According to PBEsol, monoclinic LiAsSe<sub>2</sub> (space group C2/m) has a G<sub>H</sub> of 19.22 GPa, a VRH-averaged elastic modulus E of 47.73 GPa, an energy relative to the Cc phase of 13.03 meV/atom, a Poisson's ratio from the Hill-averaged bulk and shear moduli of 0.242, a longitudinal sound velocity v<sub>l</sub> (polycrystalline) of 3.416 km/s and a polycrystalline transverse sound velocity of 1.994 km/s. At the rev-vdW-DF2 level, hexagonal SiO<sub>2</sub> (space group P6<sub>2</sub>22) shows a G<sub>H</sub> of 48.75 GPa, a VRH-averaged elastic modulus E of 130.0 GPa, an energy relative to the P3121 phase of 33.38 meV/atom, a Poisson's ratio from the Hill-averaged bulk and shear moduli of 0.333 and a longitudinal sound velocity v<sub>l</sub> (polycrystalline) of 8.999 km/s. Measurements on it find a shear modulus of 41.5 GPa (high quartz, high-temperature phase), a Young's modulus of 99.1 GPa (high quartz, high-temperature phase), a Poisson's ratio of 0.194 (high quartz, high-temperature phase) and a longitudinal speed of sound of 6.964 km/s (β-quartz, single crystal, 1000 K, Hill average from single-crystal constants, resonance). According to PBEsol+D3, cubic CsCdCl<sub>3</sub> has a G<sub>H</sub> of 18.72 GPa, a VRH-averaged elastic modulus E of 48.50 GPa, a c<sub>11</sub> of 73.35 GPa, a c<sub>12</sub> of 22.59 GPa and a c<sub>44</sub> of 15.24 GPa. According to PBE, rhombohedral InGaPAs (space group R3m) (on the lattice of InGaPSb) has a G<sub>H</sub> of 30.14 GPa, a VRH-averaged elastic modulus E of 69.26 GPa, a c<sub>11</sub> of 75.97 GPa, a c<sub>12</sub> of 13.39 GPa, a c<sub>13</sub> of 8.41 GPa and a c<sub>33</sub> of 83.50 GPa. At the GFN1-xTB (tight binding) level, trigonal indium gallium aluminum phosphide (In<sub>2</sub>Ga<sub>3</sub>AlP<sub>6</sub>) (space group P3m1) shows a G<sub>H</sub> of 32.42 GPa, a VRH-averaged elastic modulus E of 84.41 GPa, a c<sub>11</sub> of 115.4 GPa, a c<sub>12</sub> of 52.84 GPa, a c<sub>13</sub> of 38.56 GPa and a c<sub>33</sub> of 149.0 GPa. At the PET-MAD-S 1.6+D3(BJ) (machine-learned potential) level, tetragonal tin hafnium oxide (SnHfO<sub>4</sub>) (space group P-42<sub>1</sub>m) shows a G<sub>H</sub> of 105.2 GPa, a VRH-averaged elastic modulus E of 271.9 GPa, a c<sub>11</sub> of 277.5 GPa, a c<sub>12</sub> of 183.9 GPa, a c<sub>13</sub> of 158.1 GPa and a c<sub>33</sub> of 439.6 GPa. At the PET-OMat-S (machine-learned potential) level, trigonal hafnium molybdenum nitride (HfMoN<sub>2</sub>) (space group P-3m1) shows a G<sub>H</sub> of 155.2 GPa, a VRH-averaged elastic modulus E of 391.5 GPa, a c<sub>11</sub> of 411.3 GPa, a c<sub>12</sub> of 114.3 GPa, a c<sub>13</sub> of 237.9 GPa and a c<sub>33</sub> of 573.9 GPa. According to PET-OMat-S (machine-learned potential), cubic intermetallic Y<sub>3</sub>ScMg<sub>4</sub> (space group Im-3m) has a G<sub>H</sub> of 22.32 GPa, a VRH-averaged elastic modulus E of 56.81 GPa, a c<sub>11</sub> of 52.95 GPa, a c<sub>12</sub> of 36.02 GPa and a c<sub>44</sub> of 41.70 GPa. According to r2SCAN, rhombohedral chromium gold oxide (CrAuO<sub>2</sub>) (space group R-3m) (at 10 GPa) has a G<sub>H</sub> of 60.01 GPa, a VRH-averaged elastic modulus E of 165.6 GPa, a c<sub>11</sub> of 325.1 GPa, a c<sub>12</sub> of 132.4 GPa, a c<sub>13</sub> of 172.5 GPa and a c<sub>33</sub> of 521.4 GPa. At the PET-OMat-S (machine-learned potential) level, ScAl3N4 (space group Pm-3m) shows a G<sub>H</sub> of 174.8 GPa, a VRH-averaged elastic modulus E of 414.9 GPa, a c<sub>11</sub> of 386.8 GPa, a c<sub>12</sub> of 137.4 GPa and a c<sub>44</sub> of 219.2 GPa. According to PET-OMat-S (machine-learned potential), cubic intermetallic FeCo<sub>3</sub> (space group Pm-3m) has a G<sub>H</sub> of 76.09 GPa, a VRH-averaged elastic modulus E of 200.4 GPa, a c<sub>11</sub> of 234.8 GPa, a c<sub>12</sub> of 156.7 GPa, a c<sub>44</sub> of 118.7 GPa and a Poisson's ratio from the Hill-averaged bulk and shear moduli of 0.317. At the r2SCAN level, wurtzite CdSe shows a G<sub>H</sub> of 14.87 GPa, a VRH-averaged elastic modulus E of 40.70 GPa, a c<sub>11</sub> of 72.32 GPa, a c<sub>12</sub> of 44.04 GPa and a c<sub>13</sub> of 37.14 GPa. Experiment gives it a shear modulus of 15.3 GPa, a Young's modulus of 41 GPa (polycrystal, 298 K), a C11 of 74.1 GPa (hexagonal, single crystal, constant electric field), a C12 of 46.1 GPa (wurtzite) and a C13 of 39.3 GPa (at room temperature, on a single crystal). According to vdW-DF-C09, Li3Sb (space group Fm-3m) has a G<sub>H</sub> of 28.69 GPa, a VRH-averaged elastic modulus E of 67.70 GPa, a c<sub>11</sub> of 49.61 GPa, a c<sub>12</sub> of 28.03 GPa and a c<sub>44</sub> of 53.88 GPa. At the GFN1-xTB (tight binding) level, trigonal Si<sub>3</sub>Ge<sub>2</sub>Sn (space group P3m1) shows a G<sub>H</sub> of 29.99 GPa, a VRH-averaged elastic modulus E of 78.91 GPa, a c<sub>11</sub> of 115.0 GPa, a c<sub>12</sub> of 50.15 GPa, a c<sub>13</sub> of 45.06 GPa and a c<sub>33</sub> of 131.4 GPa. According to PET-MAD-S 1.6 (machine-learned potential), ZrWTe8 (space group P422) has a G<sub>H</sub> of 18.72 GPa, a VRH-averaged elastic modulus E of 46.16 GPa, a c<sub>11</sub> of 78.26 GPa, a c<sub>12</sub> of 14.49 GPa, a c<sub>13</sub> of -2.17 GPa and a c<sub>33</sub> of 82.91 GPa. According to PET-MAD-S 1.6 (machine-learned potential), tetragonal Al<sub>3</sub>As<sub>2</sub>Sb (space group I-4m2) has a G<sub>H</sub> of 35.02 GPa, a VRH-averaged elastic modulus E of 88.24 GPa, a c<sub>11</sub> of 112.5 GPa, a c<sub>12</sub> of 24.83 GPa, a c<sub>13</sub> of 45.86 GPa and a c<sub>33</sub> of 93.27 GPa.